Computed values

## Hg2ZnTe3 in Cc
HSE06+D3 results
computed electronic band gap: 0.77 eV

## Ag2Zn2W2O9 in P-3c1
HSE06 results
computed electronic band gap: 3.41 eV

## Zn16SnSi7O40 in Cm, monoclinic
DD-RSH-CAM with spin-orbit coupling results
computed electronic band gap: 6.75 eV

## orthorhombic MnAl6
LDA results
computed electronic band gap: 0.00 eV
experimental value: band gap 0 eV (metallic, no gap)

## MgCdSe2 in P-4m2
r2SCAN results
computed electronic band gap: 2.05 eV

## Cu3Ga3Te4Se2 in C2, monoclinic
r2SCAN+rVV10 results
computed electronic band gap: 0.65 eV

## ErNbN2 in Pnma, orthorhombic
HSE06 results
remark: 4f levels left out
computed electronic band gap: 0.00 eV

## HfGe16Si15S48 in P1
HSE06 results
computed electronic band gap: 2.91 eV

## CaTi4N5 in I4/m
r2SCAN results
computed electronic band gap: 0.00 eV

## chalcopyrite ZnGeP2 in I-42d, tetragonal
HSE06 results
computed electronic band gap: 1.93 eV
experimental value: band gap 2.05 eV (experimental pseudodirect gap quoted from Landolt-Börnstein)

## langbeinite-type Ba2Zr2Si3O12
r2SCAN results
computed electronic band gap: 5.08 eV

## NaIrSe2 in P-3m1, trigonal
HSE06 results
computed electronic band gap: 1.80 eV

## Sr3AlSb3 in Cmce, orthorhombic
r2SCAN+rVV10 results
computed electronic band gap: 0.80 eV
experimental value: band gap 0.7 eV

## MgNi2Sn in P63/mmc, hexagonal, ISPIN = 1
r2SCAN results
computed electronic band gap: 0.00 eV

## Cs2PtC2 in P-3m1, trigonal
HSE06 results
computed electronic band gap: 1.93 eV

## TbZrO3Cl in C2/m, monoclinic
HSE06 results
remark: 4f levels left out
computed electronic band gap: 6.13 eV

## YbAgS2 in I41/amd, tetragonal
HSE06 results
computed electronic band gap: 0.12 eV

## Sc16Ge15SiO56 in R-3m, rhombohedral
r2SCAN results
computed electronic band gap: 4.23 eV

## SrPdZr7O16 in P1
r2SCAN0 results
computed electronic band gap: 4.13 eV

## HfW17Se36 in P-6m2
HSE06 results
computed electronic band gap: 0.00 eV

## Ag8In7ZrTe8Se8 in C2, monoclinic
HSE06 results
computed electronic band gap: 0.00 eV

## Cs2PdAs2 in Cmcm, orthorhombic
r2SCAN results
computed electronic band gap: 1.10 eV

## MgGa2Te4 in I-4, tetragonal
HSE06 results
computed electronic band gap: 2.26 eV

## double perovskite La2CoIrO6
HSE06 results
computed electronic band gap: 1.31 eV
experimental value: band gap 0.26 eV (thermal activation of resistivity)

## PbTeO3 in P41
HSE06+D3 results
computed electronic band gap: 3.77 eV

## SrAg2SiS4 in I-42m, tetragonal
HSE06 results
computed electronic band gap: 1.74 eV
experimental value: band gap 2.08 eV (tetragonal)

## GeSeS in I212121
G0W0 with spin-orbit coupling results
computed electronic band gap: 3.13 eV

## wolframite-type MnMoO4
HSE06 results
computed electronic band gap: 2.25 eV

## OsAl31Sb8As24 in Cm, monoclinic
HSE06 results
computed electronic band gap: 0.71 eV

## Ca4PdO6 in R-3c, rhombohedral
DD-r2SCANH with spin-orbit coupling results
computed electronic band gap: 4.26 eV

## Sr23PdNb4O32 in Cm, monoclinic
HSE06 results
computed electronic band gap: 1.80 eV

## LaCu2Sb2 in P4/nmm, tetragonal
r2SCAN results
computed electronic band gap: 0.00 eV